Task: estimate the GGA-PBEsol result for CdAl₄As₄Se [R3m, #160].
Answer: volume 24 Å³ per atom

Task: estimate the B3LYP result for Rb₂PtSe₂ [Immm, #71].
Answer: volume 31 Å³ per atom

Task: estimate the MS-B86bl result for CrB-type YGe [Cmcm] (-1.2% uniaxial strain along [100]).
Answer: volume 23 Å³ per atom

Task: estimate the HISS result for Nb₄Ru [R3̄m, #166].
Answer: volume 17 Å³ per atom

Task: estimate the r²SCAN result for V3Al [P4/mmm].
Answer: volume 14 Å³ per atom

Q: What does GGA-PBEsol give for AuAgCl₆ [R3̄, #148] (-0.5% equibiaxial strain in (0001))?
A: The volume is 23 Å³ per atom.

In experiments on TiN (Fm-3m), the volume is 9.49 Å³/atom (diffraction).
Q: What does GGA-PBEsol give for TiN [R3m]?
A: The volume is 9 Å³ per atom.

Task: estimate the r²SCAN result for InGa₅Sb₅As [P3m1, #156].
Answer: volume 29 Å³ per atom

Task: estimate the GGA-PBEsol result for SiSn [P-6m2].
Answer: volume 27 Å³ per atom

Task: estimate the DFT-LDA result for Cu₃AsSe₄ [P4̄3m, #215] (at 0.5 GPa).
Answer: volume 21 Å³ per atom

Q: What does PBEsol+D3(BJ) give for BeZn₃Te₄ [P4̄3m, #215]?
A: The volume is 25 Å³ per atom.

Task: estimate the r²SCAN result for Mo3W [Fm-3m].
Answer: volume 16 Å³ per atom